Computed values

fluorite-type CoSi2 (Fm-3m), (111) surface, 15.3 Å film by PBEsol => work function φ 5.16 eV [experimental value: CoSi2 (Fm-3m): work function 4.4 eV]
cubic Na2Te (Fm-3m, No. 225), (1 1 1)-oriented surface, 16.4 Å thick film by PBE0@PBE => ionization potential (IP) 5.03 eV
BiSbTe3, neutral Bi_Sb center in a sheet, simulation box of 20 atoms by PBEsol => vertical distance between the top and bottom atoms 7.485 Å, average nearest-neighbor outward relaxation at the defect site 0.059 Å, maximum host-atom displacement 0.086 Å
spinel CdCr2S4 (Fd-3m, No. 227), neutral Cr_Cd center, 28-atom supercell, elemental reference states by r²SCAN => energy of formation 0.37 eV
rhombohedral B2NP (R3m, No. 160), (11-20)-oriented surface, 8.7 Å thick film by HSE06 => computed smallest valence-to-conduction band gap at the same k-point 1.942 eV
SrFeCO2 (P4/mmm) by PET-OMat-S (machine-learned potential) => bulk modulus 111 GPa
tetragonal Ca2ScVO6 (I4/m, No. 87) by PBE => enthalpy of formation -2.93 eV atom⁻¹
monoclinic Cd5HgS6 (Cm, No. 8), (0 1 0)-oriented surface, 18.9 Å thick film by PET-MAD-S 1.6+D3(BJ) (machine-learned potential) => surface energy γ 0.58 J/m^2
Ga8TeSe7 (P3m1), neutral Ga vacancy (site 2 of 8), 48-atom cell, from the pure elements by r2SCAN+D3(BJ) (remark: doubtful: it includes the strain energy of another functional's geometry) => energy of formation 2.94 eV
rhombohedral ordered Hf0.75Ti0.25N (R-3m, No. 166), S_N center (next to 6 Hf), 1-in-16 replacement by PBE => a-axis length 3.200 Å, length of lattice vector c 31.23 Å, average distance from the dopant site to its 6 nearest neighbors 2.455 Å, relative variation of the volume per atom 3.140 %
Hg2ZnTe3, (010) film, film thickness ~13 Å, {110}-oriented with respect to the parent cubic axes, Se in place of the outermost Te by HSE06@PBE => ionization potential (IP) 5.36 eV
wurtzite CdS (P63mc), (11-20) surface, 6.2 Å film by PBE => ionization potential (IP) 6.11 eV [experimental value: CdS (P63mc): ionisation energy 7.26 eV (photoemission)]